Simulation summary

| Compound | Space group | System | Theory | Remark | Result | measured |
|---|---|---|---|---|---|---|
| Cs₂SnF₂Br₄ | C2/m | - | PBEsol | - | theoretical lowest direct band-gap energy E_dir 2.228 eV | - |
| Hg₂SO₄ | P2/c | -1.6% uniaxial strain along [010] | rev-vdW-DF2 | - | volume 17 Å3/atom | unstrained Hg2SO4 (P2/c): volume 16.59 Å³/atom (295 K, diffraction) |
| La₃Cr₂N₆ | I4/mmm | spins ferromagnetic | r²SCAN | - | density of states N(E) averaged over approximately EF ± 0.4 eV 0.452 states/eV per atom; spin polarization around the Fermi energy 85.64 %; largest local magnetic moment (spin contribution) 1.627 μB | - |
| Sr2Au3AlGe4 | P-4m2 | +1.6% uniaxial strain along [001], other dimensions held | LAK | - | density of states N(E) averaged over approximately EF ± 0.2 eV 0.284 states/eV per atom | - |
| KH₂PO₃Te | Cm | - | PBEsol | - | lowest zone-centre optic mode frequency (negative when imaginary) 69.30 cm-1; average ε∞ 3.345; long-wavelength index of refraction (isotropic average) 1.829 | - |
| BaAg2 | P6/mmm | - | PET-OMAD-S (machine-learned potential) | - | lowest zone-centre optic mode frequency (negative when imaginary) 69.31 cm-1 | - |
| InSnCu₂ | P6̄m2 | - | r²SCAN | doubtful | energy relative to the P3̄m1 ordering with 50% unlike pairs -7.000 meV/atom | - |
| Os₃O₆Br₅Cl | Fmm2 | -1% uniaxial strain along [100] | r²SCAN+D3(BJ) | - | unit cell dimension a 5.194 Å; b-axis lattice constant 15.83 Å; c-axis lattice parameter 14.88 Å; ρ_calc 5.981 g/cm³; average nearest-neighbor distance 2.099 Å; smallest first-neighbour distance of oxygen 1.850 Å | - |
| Mg₃Y₂CuAu | C2 | C2 order | r²SCAN | - | volume 23 Å3/atom | - |
| Rb3PoF | Pm-3m | - | PBEsol | - | hole eff. mass (directional harmonic avg.) 0.482 m₀; Voigt–Reuss–Hill shear modulus 12.26 GPa; modulus of elasticity (Hill average) 30.27 GPa; C11 37.50 GPa; C12 9.70 GPa | - |
| ZrRh | Cmmm | - | r²SCAN | - | ρ_calc 9.136 g/cm³; average nearest-neighbor distance 2.781 Å; unit cell dimension a 6.510 Å; b-axis lattice constant 6.957 Å; c-axis lattice parameter 3.116 Å; average Zr-site bond length (11 nearest neighbors) 2.923 Å | - |
| Cd₂Ga₂Sn₃ | P1̄ | - | HSE06 | - | density of states N(E) averaged over approximately EF ± 0.2 eV 0.420 states/eV per atom | - |
| Ba₂TlNbO₆ | I4/m | - | r²SCANh | - | theoretical lowest direct band-gap energy E_dir 3.646 eV | - |
| Mn₄Fe₂InGa | Pmmm | - | r²SCAN-L | - | theoretical bandgap 0.0 eV | - |
| FeIrPt₆ | I4/mmm | - | PBEsol | - | unit cell dimension a 3.861 Å; c-axis lattice parameter 15.60 Å; ρ_calc 20.27 g/cm³; average nearest-neighbor distance 2.691 Å; smallest first-neighbour distance of iridium 2.678 Å; longest Ir bond length in the first coordination shell 2.730 Å | - |
| Ru₂As₂TeSe | P1̄ | at 6 GPa | PET-MAD-S 1.6 (machine-learned potential) | - | volume 18 Å3/atom | - |
| Mn2Te | Cmcm | - | MACE-MPA-0 (machine-learned potential) | not the ground state; doubtful: it includes the strain energy of another functional's geometry | formation energy from the elements -0.1 eV/atom | - |
| Ta3NbO6 | P-1 | - | r²SCANh | - | theoretical bandgap 0.9 eV | - |
| Hf4N | Cmce | at 7.5 GPa | MS-PBEl | - | theoretical bandgap 0.0 eV | - |
| Ru₂CuAl₆ | C2/m | +2.4% uniaxial strain along [100] | r²SCAN | - | volume 14 Å3/atom | - |
| MnZn | P4/mmm | on the lattice of MnAl | r²SCAN-L | - | density of states N(E) averaged over approximately EF ± 0.2 eV 0.656 states/eV per atom; average Fermi velocity 3.839 10⁵ m/s; spin polarization around the Fermi energy -50.01 %; largest local magnetic moment (spin contribution) 3.160 μB | unstrained Mn0.50Zn0.50 (alloy, β1, CsCl type, Pm-3m): ordered moment 3.4 μB (for Mn, canted, total Mn moment, neutron diffraction) |
| Cs₄RbAuO₂Te | P4/mmm | - | SevenNet-0 (machine-learned potential) | without LO-TO splitting | highest phonon wavenumber at q = 0 (without LO–TO splitting) 542 cm-1 | - |
| SnBr₂ | P3̄m1 | - | LDA | - | bulk elastic modulus 19 GPa | - |
| NaF₅ | I4₁/amd | at 5 GPa | PBEsol | - | optical absorption threshold at 10 per micron 1.100 eV; reflectance at 589 nm 66.58 %; RI at 589 nm 1.178; optical extinction coefficient at a wavelength of 589 nm 3.059; RI at 193 nm 0.762; optical extinction coefficient at a wavelength of 193 nm 0.038 | - |
| defect chalcopyrite CdAl₂Se₄ | - | -0.8% biaxial strain in the (001) plane | r²SCAN | - | conduction-band effective mass 0.21 m₀ | - |
| Zr₂NbCo₂ | Immm | - | optB88-vdW | - | density of states N(E) averaged over approximately EF ± 0.2 eV 0.941 states/eV per atom | - |
| C₁₂H₁₈Cd₂Cl₄N₆Te₂ | P1̄ | - | PBEsol+D3 | doubtful | conduction-band effective mass 4.80 m₀ | - |
| HfMoSn₂S₈ | C2/m | +1.6% biaxial strain in the (001) plane | PBEsol | - | volume 23 Å3/atom | - |
| WMoSi₃C₅ | R3m | - | MACE-MPA-0 (machine-learned potential) | - | lowest zone-centre optic mode frequency (negative when imaginary) 64.04 cm-1 | - |
| Co₃AgNi₄ | P4/mmm | - | r²SCAN | - | ρ_calc 9.389 g/cm³; average nearest-neighbor distance 2.459 Å; unit cell dimension a 2.526 Å; c-axis lattice parameter 14.39 Å; average Ag-site bond length (12 nearest neighbors) 2.678 Å | - |
| Mg₃Sn₂ZnO₆ | P4mm | at 4.5 GPa | r²SCAN+D3(BJ) | - | volume 14 Å3/atom | - |
| SnHg₄S₅ | P3m1 | - | r²SCAN | - | density of states N(E) averaged over approximately EF ± 0.4 eV 0.124 states/eV per atom | - |